Computed values

formula	symmetry	system	lab value	theory	remark	V/N [Å^3/atom]
IrCo3	Imm2, #44	-	-	r2SCAN	-	11.8
La2AgAuO4	P-1, #2	superlattice with 1/1 periodicity	-	r2SCAN	-	18.3
β-Cr2N	P-31m	-	volume 9.97 Å³/atom (diffraction)	LDA	-	9.2
CaBrCl	Cmmm, #65	superlattice with 1/1 periodicity	-	PBEsol	-	30.2
Pb3SnSe2S2	Pmm2, #25	superlattice with 2/2 periodicity	-	WC	-	27.1
MgZrNi4	F-43m, #216	-	-	PBEsol	-	13.0
Zr2CoNiGe2	Pmc21, #26	superlattice with 1/1 periodicity	-	r2SCAN	-	15.4
ordered BaAg2ZnSi0.5Ge0.5	Pmn21, #31	superlattice with 2/2 periodicity	-	r2SCAN	-	22.9
MgAlY6C2	P4/mmm, #123	superlattice with 1/1 periodicity	-	r2SCAN	-	24.1
ordered Co2Zr0.5Ti0.5Si2	Pmmn, #59	superlattice with 2/2 periodicity	-	PBEsol	-	12.8
Lu2MnNi2	Immm, #71	-	-	PET-OMat-S (machine-learned potential)	-	17.3
orthorhombic Ga2Se3	Imm2	-	Ga2Se3 (Cc): volume 24.56 Å³/atom (diffraction)	HSE06	-	25.6
TiNiIn	P63/mmc, #194	-	-	PBEsol	-	15.3
HfMn4Zn	F-43m, #216	-	-	r2SCAN	doubtful: a missing or small moment may come from starting with too little spin, or none	12.7
Ba2OTe	P4/nmm, #129	-	volume 31.49 Å³/atom (200 K, diffraction)	MACE-MPA-0+D3(BJ) (machine-learned potential)	-	32.0
ordered Ta0.5Nb0.5Ir3	P-6m2, #187	superlattice with 1/1 periodicity	-	mBEEF	-	14.3